Simulation summary

We ran PBEsol on MgGeTi2O6 in R3 and found that its average volume per atom is 10.9 Å³/atom.

We ran PBEsol on HfVSi2Ge2 in F222 and found that its average volume per atom is 15.0 Å³/atom.

We ran PBEsol on Ni8Ag2Cu2Sn3Sb in I4/mmm and found that its average volume per atom is 13.5 Å³/atom.

When Zr2SiGe in Pmn21 is calculated with PET-MAD-S 1.6 (machine-learned potential), the average volume per atom is 18.2 Å³/atom.

We ran PBEsol+D3 on CdCl2 in R-3m and found that its average volume per atom is 23.5 Å³/atom. Measurements on it find a volume of 24.94 Å³/atom (diffraction).

We ran r2SCAN+rVV10 on Cu3Au-type Ag3Au and found that its average volume per atom is 17.0 Å³/atom.

We ran MACE-MPA-0 (machine-learned potential) on ordered GaP0.25As0.5Sb0.25 in Pmm2 and found that its average volume per atom is 24.3 Å³/atom.

When ZnCd3 in Immm is calculated with PBEsol, the average volume per atom is 20.4 Å³/atom.

When MgTa2O6 in Pmn21 is calculated with PET-MAD-S 1.6+D3(BJ) (machine-learned potential), the average volume per atom is 11.6 Å³/atom. Experimentally, MgTa2O6 (P42/mnm) has a volume of 11.38 Å³/atom (diffraction).

We ran PBE on RhCo in R-3m and found that its average volume per atom is 12.9 Å³/atom.

When wurtzite InSb in P63mc is calculated with r2SCAN, the average volume per atom is 35.2 Å³/atom. In the lab, InSb (F-43m) shows a volume of 34.12 Å³/atom (diffraction).

We ran PBE on RuIr in P4/mmm and found that its average volume per atom is 14.1 Å³/atom.

When MgZn4S3O2 in Imm2 is calculated with PBEsol, the average volume per atom is 16.1 Å³/atom.

We ran PET-OMat-S (machine-learned potential) on S-phase MgCuAl2 and found that its average volume per atom is 16.5 Å³/atom. Measurements on it find a volume of 16.55 Å³/atom (diffraction).

We ran r2SCAN+D4 on AlCl3 in C2/m and found that its average volume per atom is 22.4 Å³/atom. In the lab, AlCl3 (C2/m) shows a volume of 22.09 Å³/atom (diffraction).

When VF2 in P42/mnm is calculated with PBEsol, the average volume per atom is 12.1 Å³/atom. In experiments on VF2 (P42/mnm), the volume is 12.44 Å³/atom (diffraction).

When WPdSi in Fmm2 is calculated with PBE, the average volume per atom is 14.5 Å³/atom.

When ScGa2In3N6 in C2/m is calculated with PBEsol, the average volume per atom is 11.3 Å³/atom.

When monoclinic GaAlO3 is calculated with PBEsol, the average volume per atom is 10.1 Å³/atom.

When ordered In0.5Ga0.5As0.75Sb0.25 in Cm is calculated with PET-OMAD-S (machine-learned potential), the average volume per atom is 26.8 Å³/atom.

When Cd4ZnHgTe6 in Pm is calculated with PBEsol+D3, the average volume per atom is 32.5 Å³/atom.

We ran MACE-MPA-0 (machine-learned potential) on AgTaO3 in R-3c and found that its average volume per atom is 12.5 Å³/atom. In experiments on AgTaO3 (R3c), the volume is 12.10 Å³/atom (diffraction).

We ran MACE-MPA-0 (machine-learned potential) on ordered Rb0.5K1.5HgO2 in Amm2 and found that its average volume per atom is 23.6 Å³/atom.

When In2PSb in P3m1 is calculated with PET-OMAD-S+D3(BJ) (machine-learned potential), the average volume per atom is 28.8 Å³/atom.